How well do first-principles methods describe NiV2Se4 (C2/m)?

Volume
- lab: 17.41 Å³/atom (diffraction)
- lab: 17.41 Å³/atom (diffraction)
- calculated, PBE: 17.3 Å³/atom
- calculated, SevenNet-l3i5 (machine-learned potential): 17.34 Å³/atom
- calculated, r2SCAN: 18.76 Å³/atom
- calculated, r2SCAN+rVV10: 18.45 Å³/atom
- calculated, PBEsol: 16.36 Å³/atom